First-principles data

According to PBEsol+D3, trigonal MgAl2SnO6 (P-3m1) (at 1.5 GPa) has a cell volume per atom of 10.8 Å^3/atom.
According to PET-OMat-S (machine-learned potential), orthorhombic Ti2Al7 (Fmmm) has a cell volume per atom of 16.2 Å^3/atom.
According to PBEsol, monoclinic RuTeSe (P2/m) has a cell volume per atom of 20.3 Å^3/atom.
Measurements on unstrained MnO (Fm-3m) find a volume of 10.99 Å³/atom (diffraction). According to LDA+U, rhombohedral manganese(II) oxide (R-3m) (-3.6% biaxial strain parallel to (0001)) has a cell volume per atom of 10.0 Å^3/atom.
At the r2SCAN+SOC level, tetragonal Pd4Ag2MgZn (P4/mmm) shows a cell volume per atom of 15.3 Å^3/atom.
At the PBEsol level, rhombohedral Sc3In3TiSe8 (R-3m) shows a cell volume per atom of 24.4 Å^3/atom.
At the r2SCAN level, tetragonal Al4BP5 (I-4m2) shows a cell volume per atom of 18.6 Å^3/atom.
At the PET-OMat-S (machine-learned potential) level, hexagonal Ti4InAs3 (P63/mmc) shows a cell volume per atom of 18.6 Å^3/atom.
At the MACE-MPA-0+D3(BJ) (machine-learned potential) level, monoclinic As6S2Te7 (C2/m) shows a cell volume per atom of 25.6 Å^3/atom.
According to r2SCAN, BaNi2Si (Pmmn) has a cell volume per atom of 19.7 Å^3/atom.
At the PET-OMat-S (machine-learned potential) level, tetragonal CaScSb2 (I4/mmm) (+1.2% biaxial strain parallel to (001)) shows a cell volume per atom of 29.1 Å^3/atom.
At the rev-vdW-DF2 level, Zr3S3Se2Te (Cm) (-4.5% biaxial strain in the (001) plane) shows a cell volume per atom of 23.3 Å^3/atom.
According to PET-OMat-S+D3(BJ) (machine-learned potential), orthorhombic C2Cl4N3P (Cmcm) has a cell volume per atom of 19.5 Å^3/atom.
At the r2SCAN level, hexagonal ZrCr6Ge6 (P6/mmm) (uniaxial strain ∥ [0001]: -2.25%) shows a cell volume per atom of 13.6 Å^3/atom.
According to r2SCAN, tetragonal Ta2Au3 (I4/mmm) (uniaxial strain ∥ [100]: +2%) has a cell volume per atom of 17.5 Å^3/atom.
When Sr2Fe2O5 (Ima2) is measured, the volume is 13.57 Å³/atom (diffraction). According to SevenNet-0 (machine-learned potential), Sr2Fe2O5 (Pbcm) has a cell volume per atom of 14.1 Å^3/atom.
According to r2SCAN, rhombohedral Ca2PbBiO6 (R3) (-1% biaxial strain parallel to (10-10)) has a cell volume per atom of 14.5 Å^3/atom.
At the PBEsol level, tetragonal VAu (P4/mmm) (uniaxial strain ∥ [001]: -3%) shows a cell volume per atom of 14.8 Å^3/atom.
According to PBEsol, orthorhombic Ta2OsIr2NiZn2 (C222) (ordered C222 structure) has a cell volume per atom of 14.3 Å^3/atom.
According to PBEsol+D3, trigonal Sn4Pb (P-3m1) has a cell volume per atom of 26.5 Å^3/atom.
At the HSE06 level, MgCdSeTe (R3m) (-1% biaxial strain in the (10-10) plane) shows a cell volume per atom of 30.5 Å^3/atom.
At the r2SCAN+D3(BJ) level, C12Cl8N4S2 (C2/m) shows a cell volume per atom of 16.7 Å^3/atom.
According to MS-PBEl, cubic BaNbS3 (Pm-3m) (+0.5% biaxial strain parallel to (001)) has a cell volume per atom of 23.6 Å^3/atom.
At the LDA level, Si2GeSn (P2/m) shows a cell volume per atom of 23.4 Å^3/atom.
According to PBEsol, CrMn2Ir (Fm-3m) (remark: doubtful) has a cell volume per atom of 12.7 Å^3/atom.
According to PBEsol, trigonal TiMoTaC3 (P3m1) (at 16 GPa) has a cell volume per atom of 9.9 Å^3/atom.
According to PBEsol, orthorhombic Mn2CoSn3 (Cmmm) has a cell volume per atom of 17.5 Å^3/atom.
According to PET-OMat-S (machine-learned potential), monoclinic La2Sc4As2S (Cm) has a cell volume per atom of 24.2 Å^3/atom.
At the r2SCAN level, monoclinic RuPN (P21/c) shows a cell volume per atom of 11.6 Å^3/atom.
According to PBEsol, rhombohedral Fr2Pd2Br3Cl3 (R-3m) has a cell volume per atom of 26.5 Å^3/atom.
At the PBEsol level, monoclinic Zr2V2B3 (C2/m) (-1% biaxial strain parallel to (010)) shows a cell volume per atom of 13.2 Å^3/atom.
At the r2SCAN level, tetragonal Fe5BSi2 (I4/mcm) shows a cell volume per atom of 10.5 Å^3/atom.